At the HSE06 level, orthorhombic Na2SnBr4 (#65) (remark: doubtful) shows a hole effective mass mh* harmonically averaged over directions of 1.321 m0.
At the r2SCAN+rVV10 level, Y3Co2Sn4 (P-6) shows a mean atomic volume of 21.3 Å³ per atom.
According to PBEsol, Fe2Rh8Zn2SnPb3 (I4/mmm) (+1.6% uniaxial strain along [001], other dimensions held) has an electronic density of states near the Fermi level (within about 0.4 eV) of 0.689 states/eV per atom, a spin polarization around the Fermi energy of -52.98 %, a highest spin moment of any atom of 3.181 μ_B, an energy relative to the unstrained structure of 2.822 meV per atom and a uniaxial stress (+ tensile, − compressive) of 3.730 GPa.
According to r2SCAN, Na2CaMnP2O8 (P-3m1) (remark: doubtful) has a hole effective mass mh* harmonically averaged over directions of 3.434 m0.
At the HSE06 level, orthorhombic Cs3H2F (#63) shows a formation enthalpy of -1.02 eV per atom.
At the optB86b-vdW level, orthorhombic Mn2Au5Si (#55) shows an electronic density of states near the Fermi level (within about 0.4 eV) of 0.556 states/eV per atom, a spin polarization around the Fermi energy of -42.93 % and a highest spin moment of any atom of 3.922 μ_B.
At the r2SCAN level, monoclinic HfAu4Cd (#12) (remark: without LO-TO splitting) shows a highest Γ-point phonon frequency of 154 cm⁻¹.
At the HSE06 level, triclinic MgGa2S2Se2 (#1) shows a theoretical density of 3.794 g/cm^3, an avg. NN distance rNN of 2.351 Å, a lattice parameter a of 5.645 Å, a unit-cell edge length b of 5.677 Å, a c-axis lattice parameter of 6.556 Å and a mean Mg-site bond distance (CN = 4) of 2.525 Å.
At the HSE06 level, La2TaNbO8 (C2) (-1.6% biaxial strain in the (100) plane) shows a mean atomic volume of 13.5 Å³ per atom.
According to r2SCAN, tetragonal Nb4VRh5 (#123) has a lattice parameter a of 2.831 Å, a c-axis lattice parameter of 18.97 Å, a theoretical density of 10.24 g/cm^3, an avg. NN distance rNN of 2.728 Å, a distance from vanadium to the closest atom in its first coordination shell of 2.595 Å and a maximum first-shell V–neighbour separation r_max of 2.831 Å.
According to r2SCAN, monoclinic MgAg2SiTeSe3 (#8) (Cm ordered phase, 50% dissimilar pairs) has a theoretical density of 4.871 g/cm^3, an avg. NN distance rNN of 2.452 Å, a lattice parameter a of 12.11 Å, a unit-cell edge length b of 8.383 Å, a c-axis lattice parameter of 8.498 Å and an interaxial angle β in the conventional cell of 90.22 °.
According to r2SCAN, tetragonal Ba2TaGeO6 (#123) has an elastic constant C33 of 146.6 GPa, an elastic constant C44 of 95.25 GPa, a VRH Poisson's ratio of 0.213, a longitudinal wave velocity of the polycrystalline aggregate of 5.728 km s⁻¹, a polycrystalline transverse sound velocity of 3.459 km s⁻¹ and a Debye temperature derived from elastic moduli of 476.5 K.
At the PBEsol level, monoclinic TaNb2Mo8 (#12) (biaxial ε∥ = +1%, (001) plane) shows a mean atomic volume of 16.0 Å³ per atom.
At the r2SCAN level, hafnon (hafnium silicate) (uniaxial strain ∥ [001]: -0.5%) shows a mean atomic volume of 10.7 Å³ per atom. In the lab, unstrained HfSiO4 (I41/amd) shows a volume of 10.73 Å³/atom (diffraction).
At the r2SCAN level, hexagonal NaInSbH (#186) (lattice fixed to that of NaInAsH) shows a calculated smallest direct gap of 2.073 eV.
According to HSE06, tetragonal PbGeAs2 (#122) (under 4 GPa pressure) has a calculated bandgap of 0.00 eV.
At the PBEsol level, monoclinic GeSi13 (#8) (under 1 GPa pressure) (remark: doubtful) shows an average electron effective mass of 0.26 m0.
At the HSE06 level, monoclinic MgCdZn2Se2S2 (#8) shows a mean atomic volume of 23.6 Å³ per atom.
According to HSE06, Mn4Si7 (P-4c2) (+1.6% uniaxial strain along [001], other dimensions held) (remark: doubtful) has a hole effective mass mh* harmonically averaged over directions of 1.833 m0.
According to r2SCAN, monoclinic Cu2ZnSnSe2Te2 (#5) (+2.25% strain along the [001] axis, no transverse cell relaxation) has an avg. NN distance rNN of 2.507 Å, a distance from selenium to the closest atom in its first coordination shell of 2.437 Å and a maximum first-shell Se–neighbour separation r_max of 2.627 Å.
According to r2SCAN, BaYb2NiO5 (Immm) (+1.5% uniaxial strain along [001], other dimensions held) (remark: 4f moments left out) has a highest spin moment of any atom of 1.643 μ_B, an energy relative to the unstrained structure of 2.129 meV per atom and a uniaxial stress (+ tensile, − compressive) of 3.828 GPa.
At the PBEsol level, scheelite strontium tungstate (#88) shows a mean atomic volume of 14.5 Å³ per atom.
According to LDA, high quartz (silica) has an energy per atom referenced to the P41212 structure of 2.25 meV per atom.
At the HSE06+D3 level, monoclinic C30H18 (#15) shows a distance from hydrogen to the closest atom in its first coordination shell of 1.081 Å and a maximum first-shell H–neighbour separation r_max of 1.084 Å.